Compound & Space group & System & Method & Remark & Result & lab value \\
\hline
SnGeSTe & R3m & [1-100]–[0001] shear strain: +1.12% & r2SCAN+rVV10 & - & mean distance to the nearest neighbour 2.765 Å; shortest distance from Sn to its first shell of neighbours 2.719 Å; longest distance from Sn to its first shell of neighbours 2.723 Å & - \\
MgCl2 & P4_2/mnm & (001) biaxial strain, ε = +2% & PBE+D3 & - & calculated band gap 4.08 eV & unstrained MgCl2 (R-3m): band gap 9.2 eV \\
Mg3Hg4S2Se5 & R3m & - & PET-OMAD-S (machine-learned potential) & - & bulk modulus 50 GPa & - \\
cubic perovskite BaZrO3 & - & (001) biaxial strain, ε = +3% & HSE06 & - & calculated band gap 4.34 eV & unstrained BaZrO3 (perovskite, Pm-3m): band gap 5.0 eV (powder, optical spectroscopy) \\
TiNb2N3 & C2/m & ordered, space group Immm & PW91 & - & density of states within about 0.4 eV of the Fermi level 0.455 states/eV per atom & - \\
Si3Ge5 & Pm & - & HSE06@PBE & - & calculated band gap 0.79 eV & - \\
LiNbO2 & P6_3/mmc & -3.6% uniaxial deformation along [0001], cell otherwise fixed & LDA & - & calculated band gap 1.61 eV & - \\
Ruddlesden-Popper Ba3Zr2S7 & I4/mmm & - & GGA-PBEsol & doubtful: it includes the strain energy of another functional's geometry & energy of formation -1.93 eV per atom & - \\